{"formula": "tetragonal perovskite BTO", "case": "same cell size and shape as PbTiO3", "xc": "GW (G₀W₀@PBE)", "calculated band gap [eV]": 3.6, "experiment": "unstrained BaTiO3 (P4mm): band gap 3.2 eV"}
{"formula": "CoPSe3", "sg": "R-3", "xc": "DFT (LDA)", "calculated band gap [eV]": 0.0}